Cu2GaAlTe4 in I-42m
functional: r2SCAN+rVV10
shear modulus: 27 GPa
Young's modulus: 71 GPa

Ba4 O16 Ru1 Sn11 in P1
functional: r²SCAN
volume: 20 Å³ per atom

Ga2AlN3 in Imm2
functional: HSE06
calculated least direct gap: 3.77 eV
calculated band gap with spin-orbit coupling: 3.76 eV
observed: Ga2AlN3 (alloy, P63mc): band gap 4.09 eV (film, photoluminescence peak)

La9 Ni5 O19 (010) surface in Pmma
functional: r²SCAN
surface energy: 1.4 J/m²

La7Ag8ScO16 in P-1, (123) surface
functional: r²SCAN
surface energy: 0.6 J/m²

Au7 Cr1 (111) surface in Fm-3m
functional: RPBE
adsorption energy of C by RPBE: 3.84 eV

GST-124 (GeSb2Te4) in R3m, neutral vacant Te site (Va_Te), Te-rich
functional: r2SCAN+rVV10
defect formation energy: 1.6 eV

BaInP in Pnma, neutral In vacancy, In-rich
functional: r²SCAN
defect formation energy: 0.9 eV

Zn1 Zr2 in I4/mmm
functional: r²SCAN
bulk modulus: 103 GPa

Mo2 Se1 Te3 in P3m1
functional: G₀W₀@r2SCAN
calculated excess of the least direct gap over the band gap by G0W0, before the exciton: 0.09 eV

NASICON-type KZr2(AsO4)3
functional: r2SCAN+rVV10
net moment: 0.0 μB per atom

Al6 Ca4 O12 Te1 in I-43m
functional: G0W0 with spin-orbit coupling
calculated band gap: 5.3 eV

Li10Zn4O9 in P42/nmc
functional: DD-r2SCANH with spin-orbit coupling
calculated band gap: 5.7 eV

O5 Pb3 Ti1 in P2_1, Na in an interstitial position (Na_i)
functional: r2SCAN, against HSE06's band edges
defect's donor level, below the conduction-band bottom: 0.90 eV
defect's deepest level, from the nearer band edge: 0.90 eV

Ge2 Ni2 Tb1 in I4/mmm
functional: r²SCAN
shear modulus: 55 GPa
Young's modulus: 145 GPa

Al3 V1 Zr2 in P6_3/mmc
functional: r²SCAN
net moment: 0.3 μB per atom

B2 Ce1 Co3 (10-11) surface in P6/mmm
functional: r²SCAN
adsorption energy of Cl by r2SCAN: -2.307 eV

Cd3 Sm2 Sn3 in Pmmm
functional: r2SCAN+rVV10
bulk modulus: 66 GPa

face-centered cubic elemental lithium (110) surface
functional: r²SCAN
surface energy: 0.5 J/m²

MnFe3Ga2 in C2/c, (10-1) surface
functional: RPBE
adsorption energy of O by RPBE: -0.289 eV

Pb11CuSn4Te16 in P1
functional: HSEsol
net moment: 0.0 μB per atom

hexagonal antiperovskite Ba3BiN
functional: r2SCAN+rVV10
density: 6.30 g/cm³
energy above competing phases: -150 meV/atom
cohesive energy: 3.89 eV/atom

Pt3 Se8 Ta2 in Pbam
functional: HSE06
calculated band gap: 1.1 eV

Co1 Cr4 O32 P8 Sn3 in Cm
functional: r2SCAN+U
energy of formation: -2.3 eV per atom